Simulation summary

YRh4P3 in P4/mmm, at the lattice parameters of CaRh4P3 / HSE06 / calculated bandgap: 0.00 eV
Ge3La2S6 in R3m / LDA / calculated bandgap: 0.00 eV
KS in P63/mmc / optPBE-vdW / calculated bandgap: 1.57 eV
CdAlSbSe in R3m, under biaxial strain of -1% in the (0001) plane / evGW0@r²SCAN / calculated bandgap: 1.52 eV
RbCdSb in P63/mmc / LC-ωPBE / calculated bandgap: 4.97 eV
CsRbH2Po2 in Amm2 / r2SCAN / calculated bandgap: 0.00 eV
In2Ga2S2TeSe in Pm / HSE06 / calculated bandgap: 1.73 eV
stibnite (Sb2S3), biaxially strained by +4.5% in the (001) plane, cell otherwise fixed / TASK / calculated bandgap: 1.84 eV; vs observed: unstrained Sb2S3 (stibnite, Pnma): band gap = 1.72 eV
Zn3In in I4/mmm / HSEsol+SOC / calculated bandgap: 0.00 eV
Ga2S2Se in Cc, under biaxial strain of -3% in the (001) plane / HSE06 / calculated bandgap: 2.77 eV
AuGaS2 in R-3m, on the lattice of AuAlS2 / HSE06 / calculated bandgap: 1.45 eV
KBe2BO3F2 in R32, biaxially strained by -2.25% in the (10-10) plane, cell otherwise fixed / r2SCAN / calculated bandgap: 7.11 eV; vs observed: unstrained KBe2BO3F2 (R32): optical gap = 8.45 eV (UV absorption edge)